## Ni2Al3 [I4/mmm], +1.2% uniaxial strain along [100]
PET-OMat-S (machine-learned potential) results
energy relative to the unstrained cell: 0.186 meV/atom
uniaxial stress, positive in tension: 0.397 GPa

## Co$_2$MoTi$_3$ [#164]
DFT (PBEsol) results
density of states within about 0.4 eV of the Fermi level: 0.684 states/eV per atom
spin polarisation near the Fermi level: 4.44 %
largest spin moment on one atom: 0.234 μB

## Mg$_2$PbAs$_2$O$_8$ [#148]
SevenNet-0 (machine-learned potential) results
remark: without LO-TO splitting
highest zone-center phonon frequency: 849 cm⁻¹

## beta-V$_2$Mg$_2$O$_7$, -3% biaxial strain in the (001) plane
hybrid DFT (HSE06) results
remark: doubtful
mean electron effective mass: 3.73 electron masses

## Na$_2$BeGeS$_4$ [#82]
DFT (r2SCAN) results
onset of strong absorption (10 per μm): 3.844 eV
reflectance at 589 nm: 15.82 %
refractive index at 589 nm: 2.321
extinction coefficient at 589 nm: 0.000
refractive index at 193 nm: 2.299
extinction coefficient at 193 nm: 1.254

## CoIr$_2$Ta [#38]
DFT (r2SCAN) results
volume: 14 Å³ per atom

## AlMn [#221]
r2SCAN-L results
net magnetic moment: 1.0 μB per atom

## Co$_2$Rh$_2$Mo$_3$Ta [#42]
hybrid DFT (HSE06) results
theoretical band gap: 0.0 eV

## Al$_5$Cu$_2$NiIr$_2$ [#8], +3% biaxial strain in the (010) plane
DFT (LDA) results
density of states within about 0.2 eV of the Fermi level: 0.376 states/eV per atom

## PbP$_2$O$_6$ [#162], at 7.5 GPa
DFT (LDA) results
theoretical smallest direct gap: 3.997 eV

## Mn2GeBr6 [P-31m]
vdW-DF-C09 results
remark: doubtful: it includes the strain energy of another functional's geometry
formation energy: -1.2 eV per atom

## C$_2$H$_9$N$_4$Te$_4$P [#9], at 2.5 GPa
HSE06+D3(BJ) results
mean electron effective mass: 1.39 electron masses

## Ir$_3$Ta$_4$ [#191]
DFT (r2SCAN) results
density: 18.69 g/cm³
mean distance to the nearest neighbour: 2.640 Å
lattice constant a: 5.202 Å
lattice constant c: 4.930 Å
mean distance from the Ir site to its 12 nearest neighbours: 2.789 Å

## EuCu2Al [R-3m]
DFT (PBEsol) results
transverse speed of sound in a polycrystal: 2.226 km/s
elastic Debye temperature: 276.3 K

## SnCuAuTe$_3$ [#11]
hybrid DFT (HSE06) results
density of states within about 0.4 eV of the Fermi level: 0.359 states/eV per atom

## IrCrTe [#63]
rVV10 results
bulk modulus: 56 GPa

## Fe2Cr3Se8 [R3m]
DFT (PBEsol) results
formation energy: -0.4 eV per atom

## ZnSn$_2$PbS$_4$ [#10]
PET-OMAD-S (machine-learned potential) results
volume: 22 Å³ per atom

## Ru$_6$Zr$_2$C [#225]
mBEEF results
volume: 14 Å³ per atom

## Mn$_2$PbSeTe$_2$ [#156]
DFT (LDA) results
remark: not the ground state
density of states within about 0.2 eV of the Fermi level: 0.393 states/eV per atom
spin polarisation near the Fermi level: -66.12 %
largest spin moment on one atom: 4.541 μB

## Al$_7$PSb$_6$ [#119]
hybrid DFT (HSE06) results
formation energy: -0.3 eV per atom

## Cu3Au-type Pt$_3$V
DFT (r2SCAN) results
remark: doubtful
mean Fermi velocity: 2.949 10⁵ m/s

## MoTiS$_2$Te$_2$ [#187], +0.75% biaxial strain in the (0001) plane
rev-vdW-DF2 results
volume: 22 Å³ per atom

## VF5 [P4/n]
PET-MAD-S 1.6+D3(BJ) (machine-learned potential) results
volume: 13 Å³ per atom
observed: VF5 (Pnma): volume = 14.16 Å³/atom (diffraction)